Simulation summary

In experiments on TiPdGe (P-62m), the volume is 15.52 Å³/atom (293 K, diffraction).
Q: What does r²SCAN+SOC give for TiPdGe (P-62m)?
A: The average volume per atom is 15.5 Å³/atom.

Q: What does hybrid DFT (HSE06) give for V5Ru3 (P4/mmm) (biaxial ε∥ = +0.75%, (001) plane)?
A: The theoretical band gap is 0.00 eV.

Task: estimate the hybrid DFT (HSE06) result for PdIn (C2/m).
Answer: bulk elastic modulus 114 GPa

Task: estimate the DFT (r2SCAN) result for La3RhIn3Sn2 (P-62m).
Answer: N(E) within ~0.2 eV of EF 0.418 states/eV per atom

Task: estimate the DFT (PBEsol) result for BeAs2 (C2/c) (biaxial ε∥ = -1.6%, (001) plane) (remark: doubtful: the gap is so narrow that the bands may be inverted).
Answer: CBM effective mass 0.38 m0

Task: estimate the DFT (r2SCAN) result for Ta2Co2AlAs (I-42d).
Answer: hole effective mass mh* harmonically averaged over directions 0.510 m0

Q: What does SevenNet-0 (machine-learned potential) give for CrAlF6 (Fm-3m)?
A: The average volume per atom is 13.4 Å³/atom.

Task: estimate the MGGAC result for HfTaRu2O8 (C2/m).
Answer: N(E) within ~0.4 eV of EF 0.246 states/eV per atom, spin polarization near the Fermi level -92.82 % and maximum spin magnetic moment on a single atom 1.200 μ_B

Task: estimate the r²SCAN+SOC result for CoPd2 (I4/mmm).
Answer: N(E) within ~0.2 eV of EF 0.731 states/eV per atom, maximum spin magnetic moment on a single atom 2.216 μ_B and largest magnitude of the atomic orbital moment μL 0.106 μ_B

Measurements on CuFeS2 (chalcopyrite, I-42d) find an ordered moment of 3.9 μB (for Fe).
Q: What does DFT (r2SCAN) give for copper iron sulfide (CuFeS2) (I-4)?
A: The maximum spin magnetic moment on a single atom is 3.254 μ_B.

Q: What does r²SCAN0 give for TiSeS4 (P2/m) (biaxial ε∥ = -2.4%, (100) plane)?
A: The threshold energy for strong absorption (10 per micrometer) is 2.030 eV, the reflectance R at λ = 589 nm is 48.97 %, the index of refraction at 589 nm is 5.552, the optical constant k at λ = 589 nm is 0.769, the index of refraction at 193 nm is 1.599 and the optical constant k at λ = 193 nm is 3.074.

Q: What does DFT (r2SCAN) give for Zr2TiPt4Si4 (Immm) (ε_[010] = +1.2%, uniaxial)?
A: The average volume per atom is 16.1 Å³/atom.

Task: estimate the DFT (r2SCAN) result for ZrFeCo (Imma).
Answer: enthalpy of formation -0.23 eV per atom

Q: What does SevenNet-l3i5 (machine-learned potential) give for Y3Pt2AuIn3 (P-62m)?
A: The bulk elastic modulus is 90 GPa.

Q: What does DFT (r2SCAN) give for LaY3Ag4O4 (I4mm) (+2% biaxial strain in the (100) plane)?
A: The unit-cell parameter c is 15.41 Å, the density is 6.329 g/cc, the mean distance to the closest neighbouring atom is 2.454 Å, the shortest bond length from Y to its first coordination sphere is 2.227 Å, the distance from Y to its farthest first-shell neighbor is 2.234 Å and the lattice strain perpendicular to the (100) planes is -0.798 %.

Task: estimate the PET-OMat-S (machine-learned potential) result for magnesium tantalate (MgTa2O6) (P42/mnm) (ε_[110] = -3%, uniaxial).
Answer: ΔE vs. the undeformed cell 11.78 meV/atom and uniaxial normal stress (compression negative) -10.94 GPa

Task: estimate the DFT (PBEsol) result for Na3Ag3Sb2 (R-3m).
Answer: enthalpy of formation -0.24 eV per atom

Task: estimate the DFT (r2SCAN) result for Al5Sc3 (Cmmm).
Answer: Debye temperature derived from elastic moduli 552.5 K

Task: estimate the MACE-MPA-0+D3(BJ) (machine-learned potential) result for LaSnTe3 (P-31m).
Answer: enthalpy of formation -0.76 eV per atom

Q: What does hybrid DFT (HSE06) give for MnFe3B4 (Pmm2) (remark: doubtful: it includes the strain energy of another functional's geometry)?
A: The enthalpy of formation is -0.09 eV per atom.

Task: estimate the DFT (LDA) result for Hf3NbC2Si2 (P3m1).
Answer: N(E) within ~0.2 eV of EF 0.463 states/eV per atom

Task: estimate the r²SCAN+SOC result for Ba2PtHgN (P4/mmm).
Answer: average volume per atom 26.4 Å³/atom

Task: estimate the PBEsol+SOC result for CeFe3B2 (P6/mmm).
Answer: N(E) within ~0.2 eV of EF 1.046 states/eV per atom, maximum spin magnetic moment on a single atom 0.233 μ_B and largest magnitude of the atomic orbital moment μL 0.030 μ_B

Q: What does DFT (r2SCAN) give for V2InO6 (C2/m)?
A: The net magnetic moment μ is 0.11 μ_B/atom.